ScNbCo₄ (F4̄3m); r2SCAN; N(E) within ~0.2 eV of EF 1.238 states/eV per atom
Pd₂Ge₃ (P6₃/mmc); rMS-RPBEl; N(E) within ~0.2 eV of EF 0.332 states/eV per atom
C₆H₅I₂N (P2₁2₁2₁), under biaxial strain of +1% in the (010) plane; r²SCAN+D3(BJ); direction-averaged hole mass mh (harmonic mean) 3.804 m₀
CaGa₂GeO₆ (R3̄); HSE06; formation energy per atom -2.18 eV atom⁻¹
Sr4CuAuAs2 (P4/mmm); MACE-MPA-0 (machine-learned potential); formation energy per atom -0.76 eV atom⁻¹
ordered CdSnS₁.₅Se₀.₅ (R3̄m); PET-OMAD-S (machine-learned potential); K0 65 GPa
Sr₂OPo (P4/nmm); BEEF-vdW; formation energy per atom -2.20 eV atom⁻¹
Zn₃Cd₃SSe₅ (P3m1); SCAN (remark: doubtful: it includes the strain energy of another functional's geometry); formation energy per atom -0.72 eV atom⁻¹
Ti₃Ru₄Ni₂Al₃ (P3m1); PBEsol; mean atomic volume 13.2 Å³/atom
AgSc₄AlSe₈ (P4̄2m); PBEsol; formation energy per atom -1.12 eV atom⁻¹
Fe₇Al (I4/mmm), under biaxial strain of +3.6% in the (001) plane; HSE06; magnetic moment per atom 2.37 μB/atom
V₂WGe₂ (P4/mbm); PET-OMat-S (machine-learned potential); Voigt–Reuss–Hill shear modulus 60.51 GPa; polycrystalline Young's modulus (Hill) 163.4 GPa; elastic stiffness constant C11 247.2 GPa; elastic stiffness constant C12 207.1 GPa; elastic stiffness constant C13 135.4 GPa; elastic stiffness constant C33 214.9 GPa
CsHI₂ (I4/mcm), uniaxial [100] strain of -0.5%; r²SCAN+SOC; electron band mass 0.68 m₀
TaVZr₂Se₈ (P1̄); PET-OMat-S (machine-learned potential) (remark: doubtful: it includes the strain energy of another functional's geometry); formation energy per atom -1.02 eV atom⁻¹
Sc₄Po₃Te (Pm3̄m); PBEsol; formation energy per atom -0.86 eV atom⁻¹
alpha-NiMoO4 (C2/m), +2.4% biaxial strain in the (100) plane, other dimensions held; HSE06; magnetic moment per atom 0.33 μB/atom
PtCuF₄ (Immm), uniaxial [100] strain of +3%; PBEsol; N(E) within ~0.2 eV of EF 0.519 states/eV per atom; DOS spin polarization near EF -67.20 %; maximum local spin moment 0.443 Bohr magnetons; strain energy per atom 1.877 meV atom⁻¹; uniaxial tensile stress (negative in compression) 1.431 GPa
Pd3Te8 (R-3); r2SCAN; lattice parameter a 9.497 Å; unit-cell edge length c 10.81 Å; ρ_calc 7.910 g/cm³; mean nearest-neighbour distance 2.690 Å; shortest Te–neighbor distance in the first coordination shell 2.673 Å; largest Te–ligand distance in the first coordination shell 3.197 Å
BaAgNaSe₂ (Cmme); r2SCAN (remark: doubtful); direction-averaged hole mass mh (harmonic mean) 0.689 m₀
COTe (R3m); LDA+SOC; mean atomic volume 23.4 Å³/atom
γ''-FeN; SevenNet-0 (machine-learned potential); mean atomic volume 9.5 Å³/atom [experimental value: volume 9.99 Å³/atom (diffraction)]
NiAg₇ (I4/mmm); LAK (remark: doubtful: it includes the strain energy of another functional's geometry); formation energy per atom 0.18 eV atom⁻¹
Fe₇Co₂Al₃ (Immm), Immm chemical order, 33% hetero-pairs; r2SCAN (remark: doubtful: it includes the strain energy of another functional's geometry); formation energy per atom -0.22 eV atom⁻¹
ordered GaP₀.₅As₀.₅ (Cm), under biaxial strain of +2% in the (010) plane; HSE06; theoretical energy gap 1.62 eV [experimental value: unstrained GaP0.5As0.5 (alloy, F-43m): band gap 2.05 eV]